First-principles data

α-cristobalite SiO2 in P43212, at 10 GPa by HSEsol => calculated band-gap energy 7.61 eV; vs experiment: SiO2 (phase not stated) at ambient pressure: band gap 9.0 eV (300 K)
trigonal LuYO$_3$ in P3m1 by SCAN => calculated band-gap energy 4.69 eV
tetragonal SnMg$_2$SiN$_4$ in I-4, biaxially strained by +1% in the (001) plane by HSE06@PBE => calculated band-gap energy 3.33 eV
Co2Si-type Ni$_2$Ge, biaxially strained by -0.75% in the (001) plane by DFT (LDA) => calculated band-gap energy 0.00 eV
InAl5P6 in P3m1, on the lattice of InAl5As6 by revPBE+D3 => calculated band-gap energy 1.51 eV
monoclinic ordered Zr$_{0.25}$Ti$_{0.75}$O$_2$ in P2, uniaxially strained by +1.6% along [001] by GFN1-xTB (tight binding) => calculated band-gap energy 1.85 eV
trigonal ordered SnS$_{1.75}$Se$_{0.25}$ in P3m1 by DFT (LDA) => calculated band-gap energy 0.62 eV
trigonal MoWSe$_2$Te$_2$ in P3m1, -1.5% (0001) biaxial strain, out-of-plane dimension fixed by DFT (LDA) (remark: doubtful: the k-points may have missed a band edge, or a crossing of bands) => calculated band-gap energy 0.60 eV
monoclinic GeSi$_2$N$_4$ in Pm, biaxially strained by -1% in the (100) plane by vdW-DF2 => calculated band-gap energy 3.89 eV
Cd3MgSe3Te in P3m1 by hybrid DFT (HSE06) => calculated band-gap energy 1.64 eV
monoclinic Sn$_4$AgAuPd$_4$ in Pm by optB88-vdW => calculated band-gap energy 0.00 eV
zincblende GaSb in F-43m by DFT (LDA) (remark: doubtful: so small a gap may close between the k-points) => calculated band-gap energy 0.07 eV; vs experiment: band gap 0.72 eV (zinc blende, 300 K, optical absorption)
cubic diamond (C), -1.5% axial strain along [110] at fixed cross-section by PBE0@PBE => calculated band-gap energy 5.83 eV; vs experiment: unstrained C (diamond, Fd-3m): band gap 5.33 eV
Fe2Pt3PdNi2 in Pmm2 by DFT-PBEsol => calculated band-gap energy 0.00 eV
β-Si3N4 in P63/m by r2SCAN+D3(BJ) => calculated band-gap energy 5.03 eV; vs experiment: Si3N4 (amorphous): band gap 5.0 eV (stoichiometric)
Sn3Se5S, sheet, +2% biaxial strain in its plane by DFT-PBE => calculated band-gap energy 0.97 eV
half-Heusler PtHfGe in F-43m by GW (G0W0 from PBE) => calculated band-gap energy 1.53 eV
rhombohedral PbZnSTe in R3m by hybrid DFT (HSE06) => calculated band-gap energy 0.35 eV
hcp Ta by PW91 => calculated band-gap energy 0.00 eV; vs experiment: Ta (Im-3m): band gap 0 eV (a metal, no gap)
rhombohedral SnPbSSe in R3m by HSE03 (remark: doubtful: the step to a band edge, which was taken from another method's bands, may not hold here) => calculated band-gap energy 0.00 eV
cubic MoCl$_6$ in Im-3m by rev-vdW-DF2 => calculated band-gap energy 1.24 eV
cubic ZrHfCa$_2$O$_6$ in Fm-3m, in the Sr$_2$HfZrO$_6$ lattice by HSE06@PBE => calculated band-gap energy 5.31 eV
monoclinic Bi$_2$Sn$_2$Te$_5$ in Cm by DFT-PBE => calculated band-gap energy 0.00 eV
Ba3Zr3Sn2C2 in P-4m2 by PBE+rVV10L => calculated band-gap energy 0.00 eV